## NbW2Mo3 (C2/m), +1.6% biaxial strain in the (001) plane
PBEsol results
electronic density of states near the Fermi level (within about 0.2 eV): 0.488 states/eV per atom

## CdCrMnO4 (C2/c), +3.6% shear strain between [100] and [010]
PBEsol results
maximum local spin moment: 3.548 μ_B
total energy per atom referenced to zero strain: 2.819 meV/atom
tangential stress: 2.192 GPa

## vacancy-ordered double perovskite MoRb2Cl6
PBEsol results
magnetic moment per atom: 0.22 μB/atom

## hexagonal In2SrSbP (P6_3mc)
MACE-MPA-0 (machine-learned potential) results
remark: without LO-TO splitting
ω_max(Γ): 201 cm⁻¹

## orthorhombic ZnGeN2 (Pna2_1), -0.5% biaxial strain in the (001) plane
PBE results
maximum first-shell N–neighbour separation r_max: 2.058 Å
relative change in the (001) interplanar spacing: 0.242 %

## rhombohedral ordered Sn0.125Ge0.125Si0.75 (R3m), +1.2% biaxial strain in the (0001) plane
SevenNet-0 (machine-learned potential) results
remark: without LO-TO splitting
ω_max(Γ): 402 cm⁻¹

## tetragonal IrZr2 (I4/mcm), -0.5% biaxial strain in the (001) plane
PET-MAD-S 1.6 (machine-learned potential) results
cell volume per atom: 20.2 Å³ per atom

## monoclinic VCa2N3 (C2/c), at 6 GPa
PBEsol results
maximum first-shell N–neighbour separation r_max: 1.846 Å
volumetric change: -5.101 %

## orthorhombic NbMo2TiO8 (Cmm2), on the lattice of TiV2NbO8
LAK results
calculated band gap: 0.00 eV

## Zr3O (P6322), +1.5% biaxial strain in the (10-10) plane, other dimensions held
MACE-MPA-0 (machine-learned potential) results
total energy per atom referenced to zero strain: 8.054 meV/atom
average in-plane stress (σ_xx + σ_yy)/2 (tensile > 0): 4.527 GPa

## orthorhombic NbHf2VO8 (Cmm2)
MACE-MPA-0 (machine-learned potential) results
remark: without LO-TO splitting
ω_max(Γ): 746 cm⁻¹

## monoclinic ordered Ga0.75Al0.25N (Pm)
PBE results
calculated lowest direct band-gap energy E_dir: 2.217 eV
experiment: Ga0.75Al0.25N (alloy, P63mc): band gap = 3.95 eV (film, 106 nm, 300 K, spectroscopic ellipsometry)

## rhombohedral ordered AlTe0.5Se0.5 (R3m)
r2SCAN+rVV10 results
remark: doubtful: it includes the strain energy of another functional's geometry
heat of formation: -0.59 eV/atom

## LuAu2 (I4/mmm)
r2SCAN results
cell volume per atom: 19.9 Å³ per atom

## trigonal ordered CuS0.875Se0.125 (P3m1)
LDA results
cell volume per atom: 16.7 Å³ per atom

## cubic perovskite TiBaO3
PBE results
polycrystalline shear modulus in the Voigt-Reuss-Hill approximation: 106.9 GPa
isotropic Young's modulus in the Voigt–Reuss–Hill (VRH) scheme: 263.2 GPa
second-order elastic constant C11: 283.2 GPa
second-order elastic constant C12: 103.1 GPa
second-order elastic constant C44: 119.9 GPa
experiment: Young's modulus = 120 GPa (cubic, ceramic, above Tc), C11 = 214 GPa (cubic), C12 = 140 GPa (cubic), C44 = 108 GPa (cubic, single crystal, paraelectric phase); TiBaO3 (tetragonal, P4mm): shear modulus = 67 GPa (polycrystal, 293 K)